First-principles data

bismuth tellurium iodide (space group #156) by r2SCAN+rVV10 => calculated least direct gap 1.50 eV, calculated band gap with spin-orbit coupling 0.35 eV; vs experiment: band gap 0.36 eV (trigonal polar layered, optical spectroscopy); BiTeI (P-3m1): band gap 0.38 eV
CuBSe2 (space group #12), temperature: 600 K by r2SCAN meta-GGA => median speed (heat carriers along the best direction) 1.6 km/s, median lifetime (heat carriers along the best direction) 1.3 ps
CrBiCa2O6 (space group #36) by r2SCAN+U => energy above hull 0.0 meV/atom, density 5.00 g/cm³, formation energy with spin-orbit coupling -2.396 eV/atom
tristrontium diarsenate (space group #166), p-type carriers by HSE06 with spin–orbit coupling => Seebeck coefficient at 900 K (doping 1e+18 per cm³) 858 μV/K, Seebeck coefficient at 900 K (doping 1e+19 per cm³) 659 μV/K, Seebeck coefficient at 900 K (doping 1e+20 per cm³) 461 μV/K, Seebeck coefficient at 900 K (doping 1e+21 per cm³) 265 μV/K
elemental silicon by r2SCAN with spin–orbit coupling (remark: The undoped crystal's own electrons and holes change the coefficient by 10 μV/K or more up to 10¹⁹ per cm³ at 900 K, and the second set's often at heavier doping and lower temperature too. Those values hang on the gap, and on giving electrons and holes the same relaxation time. r2SCAN usually makes a gap too narrow. HSE06 gives these bands a gap of 1.13 eV) => undoped carriers of each sign (600 K) 5.3e+16 per cm³, undoped carriers of each sign (900 K) 1.2e+18 per cm³
In2F3 (space group C2/m) by r2SCAN with spin–orbit coupling => undoped Seebeck coefficient (600 K) -187 μV/K, undoped Seebeck coefficient (900 K) -135 μV/K
MgZnTe2 (space group Pmn21), electrons by r2SCAN with spin–orbit coupling => Seebeck coefficient at 900 K (doping 1e+18 per cm³) -455 μV/K, Seebeck coefficient at 900 K (doping 1e+19 per cm³) -272 μV/K, Seebeck coefficient at 900 K (doping 1e+20 per cm³) -171 μV/K
SrMgV(PO4)2 (space group P-1) by r2SCAN+U => rms displacement at 298 K (V, a) 0.070 Å, rms displacement at 298 K (V, b) 0.082 Å, rms displacement at 298 K (V, c) 0.074 Å, rms displacement at 298 K (P, a) 0.065 Å, rms displacement at 298 K (P, b) 0.077 Å, rms displacement at 298 K (P, c) 0.074 Å
CdHgTeSe (space group #160), electrons as charge carriers by HSE06 with spin–orbit coupling => Seebeck coefficient at 300 K (doping 1e+18 per cm³) -115 μV/K, Seebeck coefficient at 300 K (doping 1e+19 per cm³) -43 μV/K
InSiS3 (space group #162), temperature: 600 K by r2SCAN+rVV10 => lattice thermal conductivity 2.6 W/(m K), isotopically pure lattice thermal conductivity 2.6 W/(m K), lattice thermal conductivity in 100 nm grains 1.7 W/(m K), lattice thermal diffusivity 1.4 mm²/s, isochoric heat capacity 1.82 MJ/(m³ K), heat capacity weighted anharmonic linewidth percent of frequency 4.0
hafnium zirconate (space group #4), p-type carriers by PBEsol on HSE06 bands with spin–orbit coupling => drift mobility at 300 K (a) 3.2 cm²/(V s), drift mobility at 300 K (b) 7.5 cm²/(V s), drift mobility at 300 K (c) 15 cm²/(V s)
barium copper tin sulfide (space group #5), electrons as charge carriers by r2SCAN with spin–orbit coupling => highest power factor over relaxation time (300 K) 2.4 ×10¹⁰ W/(m K² s), highest power factor over relaxation time (600 K) 6.1 ×10¹⁰ W/(m K² s), highest power factor over relaxation time (900 K) 10 ×10¹⁰ W/(m K² s)